DFT results

r²SCAN predicts that RbNbO3 in P-1 has a calculated band gap of 3.99 eV.
r2SCAN+rVV10 gives BrCl2ScY in C2/m a calculated band gap of 0.77 eV.
HSE gives SnS (tin monosulfide) in Cmc21 a calculated band gap of 0.48 eV. Measurements on SnS (orthorhombic (GeS-type, Pnma)) find a band gap of 1.09 eV (single crystal, 300 K, optical absorption).
HSE predicts that MgNaSb in F-43m has a calculated band gap of 1.78 eV.
HSE predicts that BeCu2Se4Si in I-4 has a calculated band gap of 2.37 eV.
HSE predicts that CuLaTe2 in P3m1 has a calculated band gap of 1.27 eV.
HSE gives Bi4SnS7 in P-3m1 a calculated band gap of 1.07 eV.
HSE predicts that CdCs2Te2 in Ibam has a calculated band gap of 2.84 eV.
HSE predicts that AsBa2CuF2 in R3m has a calculated band gap of 1.15 eV.
r2SCAN+rVV10 predicts that AgBiSCl2 in Cmcm has a calculated band gap of 1.31 eV.
GGA-PBEsol predicts that PdRhSc2 in Fm-3m has a calculated band gap of 0.00 eV.
HSE predicts that Ca2CdAs2 in Cmc21 has a calculated band gap of 1.63 eV. Experimentally, it has a band gap of 1.0 eV (UV/vis absorption).
DD-RSH-CAM with spin-orbit coupling gives AsBr2Hg2Rb in P-4m2 a calculated band gap of 1.64 eV.
HSE gives BF4Ga in Pbcn a calculated band gap of 6.05 eV.
HSE predicts that KRhTe2 in R-3m has a calculated band gap of 1.01 eV.
DD-RSH-CAM with spin-orbit coupling gives SbAsO4 in P21/m a calculated band gap of 5.98 eV.